Computed values

| compound | symmetry | theory | result | expt. |
|---|---|---|---|---|
| AsGa₂P | Ima2 | GGA-PBEsol | formation enthalpy -0.35 eV atom⁻¹ | - |
| tetragonal silver monoiodide | - | HSE06 | theoretical direct band gap 1.956 eV | AgI (P63mc): band gap 2.8 eV |
| Al₂BiLaO₆ | R32 | GGA-PBEsol | mass density 7.681 g/cm³; average nearest-neighbour interatomic distance 2.007 angstrom; unit cell dimension a 5.356 angstrom; length of lattice vector c 13.00 angstrom; average distance from the Bi site to its 3 nearest neighbors 2.399 angstrom | - |
| Cu₂O₄Sn | Pbam | GGA-PBEsol | mass density 6.658 g/cm³; average nearest-neighbour interatomic distance 2.023 angstrom; unit cell dimension a 4.981 angstrom; unit-cell parameter b 9.925 angstrom; length of lattice vector c 3.126 angstrom; average distance from the Cu site to its 6 nearest neighbors 2.120 angstrom | - |